Calculated properties

yttrium gallium nitride YGaN₂ (space group P3m1), -1.5% biaxial strain in the (11-20) plane | GGA-PBEsol | modulus of rigidity (Hill average) 36.46 GPa | E_Hill 100.4 GPa | energy difference ΔE with respect to the unstrained lattice 3.893 meV per atom | average in-plane stress (tensile positive) -2.579 GPa | Poisson's ratio νH in the Hill approximation 0.377
ordered Rb₀.₅K₀.₅MgF₃ (space group Fm-3m) | GGA-PBE | modulus of rigidity (Hill average) 42.06 GPa | E_Hill 103.9 GPa | largest normal-mode wavenumber at the simulation cell's Brillouin-zone center 453.2 cm^-1 | Poisson's ratio νH in the Hill approximation 0.236 | polycrystalline longitudinal sound velocity 5.912 km s⁻¹ | isotropic aggregate VS 3.477 km s⁻¹
Li₂AuSn intermetallic (space group F-43m), at 16 GPa | PET-OMAD-S (machine-learned potential) | modulus of rigidity (Hill average) 31.68 GPa | E_Hill 88.25 GPa | elastic stiffness constant C11 148.4 GPa | elastic stiffness constant C12 131.3 GPa | elastic stiffness constant C44 69.70 GPa | Poisson's ratio νH in the Hill approximation 0.393
ordered Ga₀.₅Al₀.₅N (space group R3m), -0.5% uniaxial strain along [1-100] | GGA-PBEsol | modulus of rigidity (Hill average) 111.2 GPa | E_Hill 280.9 GPa | energy difference ΔE with respect to the unstrained lattice 0.283 meV per atom | longitudinal stress in uniaxial tension (+) or compression (−) -1.448 GPa | Poisson's ratio νH in the Hill approximation 0.263
MgZnTe2 (space group P-4m2), -4.5% biaxial strain in the (001) plane | GGA-PBEsol | modulus of rigidity (Hill average) 13.84 GPa | E_Hill 38.07 GPa | elastic stiffness constant C11 81.45 GPa | elastic stiffness constant C12 26.29 GPa | elastic stiffness constant C13 41.42 GPa
Ba2TeSe (space group P4/mmm) | LDA | modulus of rigidity (Hill average) 21.35 GPa | E_Hill 54.20 GPa | largest normal-mode wavenumber at the simulation cell's Brillouin-zone center 129.5 cm^-1 | formation energy referenced to the Fm-3m phases of BaSe and BaTe 36.58 meV per atom | Poisson's ratio νH in the Hill approximation 0.269 | polycrystalline longitudinal sound velocity 3.565 km s⁻¹
Mg3Cd (space group P63/mmc) | GGA-PBEsol | modulus of rigidity (Hill average) 25.24 GPa | E_Hill 63.64 GPa | elastic stiffness constant C11 79.61 GPa | elastic stiffness constant C12 26.82 GPa | elastic stiffness constant C13 27.94 GPa | elastic stiffness constant C33 74.66 GPa
ordered CdTe₀.₂₅Se₀.₇₅ (space group Cm) | GGA-PBEsol | modulus of rigidity (Hill average) 14.21 GPa | E_Hill 38.84 GPa | largest normal-mode wavenumber at the simulation cell's Brillouin-zone center 180.2 cm^-1 | formation energy referenced to the P63mc phases of CdSe and CdTe 11.79 meV per atom | Poisson's ratio νH in the Hill approximation 0.367 | polycrystalline longitudinal sound velocity 3.445 km s⁻¹
beryllium zinc sulfide BeZnS₂ (space group P6₃mc) | PET-OMat-S (machine-learned potential) | modulus of rigidity (Hill average) 44.68 GPa | E_Hill 112.5 GPa | elastic stiffness constant C11 134.8 GPa | elastic stiffness constant C12 50.15 GPa | elastic stiffness constant C13 38.71 GPa | elastic stiffness constant C33 178.8 GPa
NiAs-type rhodium monotelluride | PET-OMAD-S (machine-learned potential) | modulus of rigidity (Hill average) 36.73 GPa | E_Hill 101.0 GPa | elastic stiffness constant C11 179.6 GPa | elastic stiffness constant C12 115.4 GPa | elastic stiffness constant C13 103.0 GPa | elastic stiffness constant C33 210.5 GPa
graphite (carbon) (space group P6₃/mmc), +2.4% biaxial strain in the (0001) plane | rev-vdW-DF2 | modulus of rigidity (Hill average) 118.4 GPa | E_Hill 271.1 GPa | elastic stiffness constant C11 895.0 GPa | elastic stiffness constant C12 108.3 GPa | elastic stiffness constant C13 -16.84 GPa | elastic stiffness constant C33 39.85 GPa; vs expt.: unstrained C (P63/mmc): C12 139 GPa (single crystal, 300 K); unstrained C (graphite, P63/mmc): shear modulus 9.7 GPa (polycrystal, 298 K, isotropic graphite, extrapolated to zero porosity), Young's modulus 1000 GPa (single crystal, whisker, tensile along whisker axis), C11 1060 GPa (single crystal, 293 K), C13 15 GPa (velocity of sound), C33 36.5 GPa (velocity of sound)
rock-salt RbH (space group Fm-3m) | GGA-PBEsol | modulus of rigidity (Hill average) 9.11 GPa | E_Hill 21.96 GPa | elastic stiffness constant C11 28.12 GPa | elastic stiffness constant C12 4.55 GPa | elastic stiffness constant C44 7.67 GPa
BaCd intermetallic (space group R-3m) | PET-OMAD-S (machine-learned potential) | modulus of rigidity (Hill average) 13.04 GPa | E_Hill 32.96 GPa | elastic stiffness constant C11 43.27 GPa | elastic stiffness constant C12 14.65 GPa | elastic stiffness constant C13 11.81 GPa | elastic stiffness constant C33 46.22 GPa
HfZrC (space group R3m) | PET-OMAD-S (machine-learned potential) | modulus of rigidity (Hill average) 39.16 GPa | E_Hill 106.2 GPa | elastic stiffness constant C11 250.0 GPa | elastic stiffness constant C12 67.71 GPa | elastic stiffness constant C13 63.43 GPa | elastic stiffness constant C33 219.1 GPa
HfSiC₂ (space group P-4m2) | GGA-PBEsol | modulus of rigidity (Hill average) 37.80 GPa | E_Hill 105.8 GPa | elastic stiffness constant C11 324.0 GPa | elastic stiffness constant C12 63.96 GPa | elastic stiffness constant C13 133.2 GPa | elastic stiffness constant C33 280.3 GPa
B20 PtAl (space group P213), at 5 GPa | PET-OMAD-S (machine-learned potential) | modulus of rigidity (Hill average) 78.78 GPa | E_Hill 209.9 GPa | elastic stiffness constant C11 323.5 GPa | elastic stiffness constant C12 150.7 GPa | elastic stiffness constant C44 74.07 GPa | Poisson's ratio νH in the Hill approximation 0.332
platinum diarsenide (space group Pa-3) | PET-OMAD-S (machine-learned potential) | modulus of rigidity (Hill average) 76.95 GPa | E_Hill 195.7 GPa | elastic stiffness constant C11 274.5 GPa | elastic stiffness constant C12 76.67 GPa | elastic stiffness constant C44 65.00 GPa | Poisson's ratio νH in the Hill approximation 0.271
tantalum diarsenide (space group C2/m) | PET-OMAD-S (machine-learned potential) | modulus of rigidity (Hill average) 84.31 GPa | E_Hill 209.2 GPa | Poisson's ratio νH in the Hill approximation 0.241 | polycrystalline longitudinal sound velocity 4.888 km s⁻¹ | isotropic aggregate VS 2.856 km s⁻¹ | Debye temperature derived from elastic moduli 361.7 K
Ba₂PI (space group R-3m) | PET-OMat-S+D3(BJ) (machine-learned potential) | modulus of rigidity (Hill average) 14.54 GPa | E_Hill 36.98 GPa | elastic stiffness constant C11 49.36 GPa | elastic stiffness constant C12 14.44 GPa | elastic stiffness constant C13 19.56 GPa | elastic stiffness constant C33 37.64 GPa
rhombohedral gallium(III) fluoride | PET-OMAD-S (machine-learned potential) | modulus of rigidity (Hill average) 44.21 GPa | E_Hill 94.69 GPa | elastic stiffness constant C11 83.01 GPa | elastic stiffness constant C12 -19.95 GPa | elastic stiffness constant C13 31.72 GPa | elastic stiffness constant C33 125.0 GPa
B4 magnesium monosulfide | WC | modulus of rigidity (Hill average) 16.33 GPa | E_Hill 44.60 GPa | elastic stiffness constant C11 80.55 GPa | elastic stiffness constant C12 48.81 GPa | elastic stiffness constant C13 44.04 GPa
rock-salt YSe (space group Fm-3m) | PET-OMAD-S (machine-learned potential) | modulus of rigidity (Hill average) 24.12 GPa | E_Hill 65.51 GPa | elastic stiffness constant C11 201.4 GPa | elastic stiffness constant C12 14.75 GPa | elastic stiffness constant C44 4.93 GPa | Poisson's ratio νH in the Hill approximation 0.358
ordered Na₀.₂₅Li₁.₇₅Se (space group P-43m) | PET-OMAD-S (machine-learned potential) | modulus of rigidity (Hill average) 21.25 GPa | E_Hill 52.29 GPa | largest normal-mode wavenumber at the simulation cell's Brillouin-zone center 421.4 cm^-1 | formation energy referenced to the Fm-3m phases of Li₂Se and Na₂Se 24.59 meV per atom | Poisson's ratio νH in the Hill approximation 0.230 | polycrystalline longitudinal sound velocity 4.599 km s⁻¹
rubidium yttrium sulfide RbYS₂ (space group R-3m) | WC | modulus of rigidity (Hill average) 29.17 GPa | E_Hill 72.33 GPa | elastic stiffness constant C11 91.67 GPa | elastic stiffness constant C12 24.87 GPa | elastic stiffness constant C13 25.32 GPa